Computed values

HSE predicts that wurtzite Al₀.₇₅Sc₀.₂₅N with 2.08% Mg and 2.08% Hf on the cation sublattice (fully relaxed, single Al₃₄Sc₁₂HfMgN₄₈ SQS) (remark: not checked against measurements) has a lattice constant a of 3.237 angstrom and a c of 5.007 angstrom.
r²SCAN gives the polar Pca2₁ phase of Hf₀.₅Zr₀.₅O₂ with 3.12 cat.% Ca and compensating vacancies on 1.56% of O sites ((001) film, -3% biaxial strain, one Zr₁₆Hf₁₅CaO₆₃ SQS) (remark: not checked against measurements) a lattice constant a of 5.111 angstrom, a unit-cell edge b of 4.904 angstrom and a c of 5.203 angstrom.
GGA-PBEsol gives the polar Pca2₁ phase of ZrO₂ with 6.25 cat.% Sr and compensating vacancies on 3.12% of O sites ((111) film, 0% biaxial strain, one Zr₃₀Sr₂O₆₂ SQS) (remark: not checked against measurements) a lattice constant a of 5.277 angstrom, a unit-cell edge b of 5.057 angstrom and a c of 5.123 angstrom.
GGA-PBEsol gives a rutile TiO₂/ZrO₂ (101) superlattice (2 + 1 cation layers per period, relaxed at zero stress, P21/c, referred to the ideal rutile unit cell axes) (remark: not checked against measurements; the rutile cell can't hold a distortion that may lower it) an a of 4.670 angstrom, a cell parameter along the b axis of 4.685 angstrom, a lattice constant c of 3.050 angstrom, a volume per formula unit of 33.36 Å³ and a maximum deviation from 90° of the angles between lattice vectors of 0.3 deg.
GGA-PBEsol predicts that rutile TiO2 with 2 In for Ti and 2 Ta for Ti in 8 formula units (lowest arrangement found, stress-free, space group Ima2, the ideal rutile cell's axes a ≤ b) (remark: not checked against measurements) has an a of 4.724 angstrom, a cell parameter along the b axis of 4.724 angstrom, a lattice constant c of 3.062 angstrom, a volume per formula unit of 34.15 Å³ and a maximum deviation from 90° of the angles between lattice vectors of 1.9 deg.
GGA-PBEsol predicts that Lu- and Ta-codoped o-ZrO₂ (Pca2₁), Lu at 3.12% and Ta at 3.12% of the cation sublattice (fully relaxed, single Zr₃₀LuTaO₆₄ SQS) (remark: not checked against measurements) has a lattice constant a of 5.257 angstrom, a unit-cell edge b of 5.051 angstrom and a c of 5.072 angstrom.
DFT-LDA predicts that wurtzite AlN with 8.33% Ca and 8.33% Si on the cation sublattice ((0001) film, -2% biaxial strain, one Al₄₀Ca₄Si₄N₄₈ SQS) (remark: not checked against measurements) has a lattice constant a of 3.061 angstrom and a c of 5.068 angstrom.
GGA-PBEsol predicts that perovskite SrTiO3 with 1 Hf for Ti in 4 formula units ((001) film clamped to the lattice of LaNiO3, space group P4, pseudocubic axes a ≤ b) (remark: not checked against measurements; for one orientation of the dopants) has an a of 3.796 angstrom, a cell parameter along the b axis of 3.796 angstrom, a lattice constant c of 4.097 angstrom, a volume per formula unit of 59.02 Å³ and a mean metal–anion–metal bridging angle between octahedra of 164.8 deg.
GGA-PBEsol gives zinc blende AlN with Ca on 8.33% of the cation sites and Ge on 8.33% of the cation sites (stress-free, one quasi-random Al40Ca4Ge4N48 cell) (remark: not checked against measurements) a lattice constant a of 4.449 angstrom.
r2SCAN+rVV10 gives the 180° domain wall on (010) in polar orthorhombic (Pca21) Zr0.929Si0.071O2 (with the tetragonal pattern reversed and the polar layers in register, which is locally Pbca, one random arrangement of 168 sites) a lattice parameter a of a single domain of 5.295 angstrom, a lattice constant b (of a single domain) of 5.042 Å and a c-axis length of the single-domain crystal of 5.053 angstrom.
r²SCAN predicts that Nb₃Sb (Pm-3n, No. 223) has an a of 5.281 angstrom. Measurements on it find a = 5.264 Å (β-W).
r²SCAN gives wurtzite AlN doped with Mg on 12.5% of cation sites and charge-compensated by vacancies on 4.17% of the N sites (fully relaxed, single Al₄₂Mg₆N₄₆ SQS) (remark: not checked against measurements) a lattice constant a of 3.151 angstrom and a c of 5.010 angstrom.
r2SCAN+rVV10 predicts that wurtzite AlN co-doped with Hf on 2.08% of cation sites and C on 2.08% of anion sites (fully relaxed, single Al₄₇HfCN₄₇ SQS) (remark: not checked against measurements) has a lattice constant a of 3.121 angstrom and a c of 4.966 angstrom.
r²SCAN gives Al₀.₈₃Sc₀.₁₇N, layered hexagonal, buckling suppressed by constraint, Ga dopant on 50% of cation sites (fully relaxed, single Ga₂₄Al₁₆Sc₈N₄₈ SQS) a lattice constant a of 3.374 angstrom and a c of 4.462 angstrom.
DFT-LDA gives a perovskite cell of 8 CaTiO₃ units with 4 of its titanium atoms replaced by zirconium (SQS, no configurational averaging, zero stress, space group: P1, pseudocubic axes: a ≤ b ≤ c) (remark: not checked against measurements) an a of 3.862 angstrom, a cell parameter along the b axis of 3.866 angstrom, a lattice constant c of 3.880 angstrom, a volume per formula unit of 57.89 Å³, a mean metal–anion–metal bridging angle between octahedra of 147.7 deg and a maximum deviation from 90° of the angles between lattice vectors of 1.9 deg.
r2SCAN+rVV10 predicts that wurtzite Zn0.67Mg0.33O with Se on 2.08% of the anion sites (stress-free, one quasi-random Zn32Mg16O47Se cell) (remark: not checked against measurements) has a lattice constant a of 3.254 angstrom and a c of 5.179 angstrom.
r²SCAN gives ZrO₂ (Pca2₁) doped with Si at 6.25% of the cation sublattice ((111) film, 0% biaxial strain, one Zr₃₀Si₂O₆₄ SQS) (remark: not checked against measurements) a lattice constant a of 5.310 angstrom, a unit-cell edge b of 5.064 angstrom and a c of 5.070 angstrom.
GGA-PBEsol gives layered hexagonal (held flat) Al0.75Sc0.25N with Ga on 8.33% of the cation sites (clamped to the wurtzite phase's (0001) plane at +2% biaxial strain, one quasi-random Al32Sc12Ga4N48 cell) (remark: not checked against measurements) a lattice constant a of 3.294 angstrom and a c of 4.404 angstrom.
r²SCAN predicts that zinc blende Al₀.₆₇Sc₀.₃₃N doped with 2.08% B on the cation sites (fully relaxed, single Al₃₁Sc₁₆BN₄₈ SQS) (remark: not checked against measurements) has a lattice constant a of 4.522 angstrom.
DFT-LDA predicts that (Ga, F) co-substituted perovskite SrTiO₃ (1 Ga on Ti sites and 1 F on O sites per 4 formula units) (most stable configuration found, stress-free, Pm symmetry, pseudocubic setting (a ≤ b ≤ c)) (remark: not checked against measurements) has an a of 3.828 angstrom, a cell parameter along the b axis of 3.857 angstrom, a lattice constant c of 3.888 angstrom, a volume per formula unit of 57.39 Å³ and a mean metal–anion–metal bridging angle between octahedra of 169.0 deg.
r2SCAN+rVV10 predicts that orthorhombic Pca2_1 Hf₀.₅Zr₀.₅O₂ with Y and Ti on 12.5% and 6.25% of the cation sites and compensating V_O on 3.12% of the O sites (fully relaxed, single Hf₁₃Zr₁₃Y₄Ti₂O₆₂ SQS) (remark: not checked against measurements) has a lattice constant a of 5.211 angstrom, a unit-cell edge b of 5.088 angstrom and a c of 5.096 angstrom.
DFT-LDA gives wurtzite AlN doped with 25% B on the cation sites (fully relaxed, single Al₃₆B₁₂N₄₈ SQS) (remark: not checked against measurements) a lattice constant a of 2.956 angstrom and a c of 4.767 angstrom.
GGA-PBEsol gives (Al, F) co-doped rutile TiO₂ with 1 Al replacing Ti and 1 F replacing O in 8 formula units (lowest-energy arrangement considered, 0% biaxial epitaxial strain, (001) film, space group Cm, No. 8, ideal rutile axes ordered a ≤ b) (remark: not checked against measurements) an a of 4.583 angstrom, a cell parameter along the b axis of 4.583 angstrom, a lattice constant c of 2.935 angstrom, a volume per formula unit of 30.81 Å³ and a maximum deviation from 90° of the angles between lattice vectors of 1.0 deg.
GGA-PBEsol gives Os₂LuSi₂ (I4/mmm, No. 139) an a of 4.1045 angstrom and a lattice constant c of 9.533 angstrom. Experiment gives it a = 4.12, c = 9.573 Å.